Computed values

Ca2TaSnO6 [P4/mmm], on the lattice of Sr2TaSnO6 by PBE -> mean nearest-neighbour distance 2.197 Å, mean distance between the calcium site and the 12 closest atoms 2.938 Å
manganese iodide [C2/m], uniaxial [010] strain of -0.8% by LDA -> largest atomic spin magnetic moment 4.345 μB, hole effective mass m_h* harmonically averaged over directions 0.610 mₑ, strain energy 0.329 meV atom⁻¹, uniaxial tensile stress (negative in compression) -0.423 GPa [lab value: unstrained MnI2 (hexagonal, P-3m1): ordered moment 4.6 μB (for Mn, neutron diffraction)]
ScAlIn2O6 [R3], uniaxial [0001] strain of -3% by PBEsol (remark: doubtful) -> hole effective mass m_h* harmonically averaged over directions 2.932 mₑ
Al2NP [P3m1], +2% biaxial strain in the (0001) plane by PBEsol (remark: without LO-TO splitting) -> maximum zone-center phonon frequency (no LO-TO splitting) 642 cm⁻¹
MnCoNi4Al4 [P4mm] by PBEsol -> DOS near E_F (about ±0.2 eV) 0.495 states/eV per atom, near-E_F spin polarization 4.74 %, largest atomic spin magnetic moment 3.122 μB
MnFePt3Ni3 [P-4m2], -1.5% biaxial strain in the (001) plane by MACE-MPA-0 (machine-learned potential) -> cell volume per atom 13 Å^3/atom
Pt2AuCuAl12 [P3m1], at 20 GPa by rSCAN -> DOS near E_F (about ±0.4 eV) 0.298 states/eV per atom
fergusonite yttrium niobate, uniaxial [100] strain of -0.8% by PBEsol -> calculated electronic band gap 3.5 eV [lab value: unstrained YNbO4 (C2/c): band gap 4.1 eV]
calomel (mercury(I) chloride), -2% biaxial strain parallel to (100) by rev-vdW-DF2 -> cell volume per atom 27 Å^3/atom [lab value: unstrained HgCl (I4/mmm): volume 27.35 Å³/atom (diffraction)]
CuVOTe [P4/nmm], +1% (001) biaxial strain, out-of-plane dimension fixed by PBE -> net spin moment 0.5 μB per atom
ZrCo6Ge3Si3 [P-6m2], +0.8% biaxial strain parallel to (0001) by r2SCAN -> unit-cell parameter a 4.984 Å, lattice constant c 7.568 Å, mass per unit volume 7.620 g/cc, mean nearest-neighbour distance 2.376 Å, shortest Ge–neighbor distance in the first coordination shell 2.352 Å, distance from Ge to its farthest first-shell neighbor 2.416 Å
ordered Cd0.25Zn0.75Se [P3m1] by PBE -> mass per unit volume 5.176 g/cc, mean nearest-neighbour distance 2.505 Å, unit-cell parameter a 4.121 Å, lattice constant c 13.62 Å, mean distance between the selenium site and the 4 closest atoms 2.536 Å
ordered PbS0.25Se0.375Te0.375 [Pm] by PBE -> mass per unit volume 6.314 g/cc, mean nearest-neighbour distance 2.943 Å, unit-cell parameter a 10.32 Å, unit-cell edge length b 4.653 Å, lattice constant c 12.83 Å, ∠(a, c) of the conventional cell 90.22 °
HfWTi2O8 [Pm], +0.5% biaxial strain parallel to (001) by vdW-DF-C09 -> cell volume per atom 11 Å^3/atom
Li2VTe2 [P-4m2] by PBE -> net spin moment 0.6 μB per atom
SnSiO4 [Pc], -2% biaxial strain in the (001) plane by TPSS -> m_e* 0.63 mₑ